Simulation summary

When Sr2PtH4 in I4/mmm (-2% biaxial strain in the (001) plane) is calculated with optB88-vdW, the volume is 14.4 Å³ per atom.

We ran PET-OMat-S (machine-learned potential) on TeO3 in R-3c (+2.4% biaxial strain in the (0001) plane) and found that its volume is 12.6 Å³ per atom. As measured, unstrained TeO3 (R-3c) has a volume of 11.27 Å³/atom (diffraction).

We ran MACE-MPA-0 (machine-learned potential) on Mg2CdZn3O6 in P3m1 (+1.6% biaxial strain in the (10-10) plane) and found that its volume is 10.7 Å³ per atom.

When Si-III is calculated with SG4, the volume is 17.6 Å³ per atom. Experimentally, it has a volume of 18.26 Å³/atom (diffraction).